LaAu in Cmcm, (111) facet | r²SCAN | γ$_{surf}$: 0.83 J/m²
La$_2$Ni$_2$Ge in Immm, compare: mixture | LDA against the same mixture relaxed again | formation energy with respect to competing phases (LDA): -10 meV atom⁻¹
ordered ZnSe$_{0.2}$S$_{0.8}$ in I-4m2 | QSGW | minimum direct band gap (QSGW): 3.97 eV
ordered ErGa$_{0.5}$Al$_{1.5}$ in R-3m, (21-31) facet | r²SCAN | E$_{vac}$ − E$_F$: 3.52 eV
Y$_3$NiRh in P2$_1$/m, (001) facet, treated as non-magnetic | r²SCAN | γ$_{surf}$: 1.06 J/m²
Na$_2$UTiO$_6$ in P2$_1$/c, (100) facet | r²SCAN | γ$_{surf}$: 0.94 J/m²
Ir2Pd in P-3m1, (01-13) surface | r²SCAN | γ$_{surf}$: 2.44 J/m²
Li$_2$CdSn$_2$ in I4$_1$/amd | r²SCAN+rVV10 | formation energy from the elements: -0.29 eV per atom
Ba2LaPaO6 in Fm-3m | r²SCAN | mean atomic volume: 18.5 A^3/atom
SmMn$_6$Sn$_6$ in P6/mmm | r²SCAN (remark: 4f moments left out; the magnetic order is undecided) | magnetization M: 1.64 μ_B/atom; vs observed: SmMn6Sn6 (Immm): saturation moment per atom 1 μB (2 K, magnetization isotherms)
MnBe$_2$Si in R3m | r²SCAN | shear elastic modulus: 94 GPa | modulus of elasticity: 218 GPa
MoB3 in R-3m | PBEsol | calculated density: 5.90 g cm⁻³ | E$_{compound}$ − E$_{competing}$ phases: 19 meV atom⁻¹ | total DOS at the Fermi energy: 0.11 per eV per atom